At the HISS level, Bi_{S} (site 2 of 3) in orthorhombic MoVS3Se in #25 (substitution level 1/12) shows a D(E) averaged from about 0.4 eV below to about 0.4 eV above E_F of 0.310 states/eV per atom.

According to PBEsol, tetragonal GdOs2Si2 (gadolinium osmium silicide) in #139 has a D(E) averaged from about 0.4 eV below to about 0.4 eV above E_F of 0.601 states/eV per atom, a DOS spin polarization near E_F of -8.07 % and a maximum site-projected spin moment of 7.006 μ_B.

At the GAM level, monoclinic MnNiSe2S2 in #8 shows a D(E) averaged from about 0.4 eV below to about 0.4 eV above E_F of 0.470 states/eV per atom, a DOS spin polarization near E_F of 2.05 % and a maximum site-projected spin moment of 3.243 μ_B.

According to r2SCAN, tetragonal Sr-Ag-Zn-Al compound Sr2Ag3ZnAl4 in #115 has a D(E) averaged from about 0.4 eV below to about 0.4 eV above E_F of 0.441 states/eV per atom.

According to r2SCAN-L, tetragonal Sc-Hf-Pt compound Sc2HfPt9 in #123 has a D(E) averaged from about 0.4 eV below to about 0.4 eV above E_F of 0.549 states/eV per atom.

In experiments on Pb2FeTaO6 (alloy, R3m), the ordered moment is 3.08 μB (for Fe, 10 K, neutron powder diffraction). At the PBEsol level, orthorhombic Pb2FeTaO6 (lead iron tantalum oxide) in #38 (remark: not the ground state; doubtful: the moment doesn't fit the electron count, so bands are partly filled on this k-mesh) shows a D(E) averaged from about 0.4 eV below to about 0.4 eV above E_F of 0.257 states/eV per atom, a DOS spin polarization near E_F of -45.88 % and a maximum site-projected spin moment of 3.229 μ_B.

According to HSE06, neutral Si_{Rh} (12-fold site) in cubic Ce4Rh12Si (cerium rhodium silicide) in #229 (cell size N_atoms = 34) has a D(E) averaged from about 0.4 eV below to about 0.4 eV above E_F of 0.546 states/eV per atom.

At the PBEsol level, Mn substituting for V in NbVW2 in F-43m (1 in 8) shows a D(E) averaged from about 0.4 eV below to about 0.4 eV above E_F of 0.755 states/eV per atom.

At the SG4 level, tetragonal Ag-Cu compound Ag7Cu in #123 shows a D(E) averaged from about 0.4 eV below to about 0.4 eV above E_F of 0.281 states/eV per atom.

According to PBEsol, Br_{B} in tetragonal Cr2B (chromium boride) in #140 (substitution level 1/8) has a D(E) averaged from about 0.4 eV below to about 0.4 eV above E_F of 0.878 states/eV per atom.

According to r2SCAN+SOC, rhombohedral Pd-Ga-Al compound Pd6Ga8Al in #148 has a D(E) averaged from about 0.4 eV below to about 0.4 eV above E_F of 0.246 states/eV per atom.

According to optPBE-vdW, Mn_{Ni} in rhombohedral Ti-Ni-Zn compound Ti2Ni2Zn3 in #166 (substitution level 1/8) has a D(E) averaged from about 0.4 eV below to about 0.4 eV above E_F of 0.569 states/eV per atom.

According to WC, TiTa2V3C3 in P3m1 has a D(E) averaged from about 0.4 eV below to about 0.4 eV above E_F of 0.651 states/eV per atom.

At the r2SCAN+SOC level, orthorhombic Sr-Pd compound Sr2Pd in #62 shows a D(E) averaged from about 0.4 eV below to about 0.4 eV above E_F of 0.526 states/eV per atom.

According to WC, AgInSe2 in R-3m has a D(E) averaged from about 0.4 eV below to about 0.4 eV above E_F of 0.351 states/eV per atom.

According to HSE06, Zn_{Al} (next to 2 Ir and 6 Rh) in monoclinic Ir-Rh-Al compound IrRh5Al6 in #12 (substitution level 1/18) has a D(E) averaged from about 0.4 eV below to about 0.4 eV above E_F of 0.177 states/eV per atom.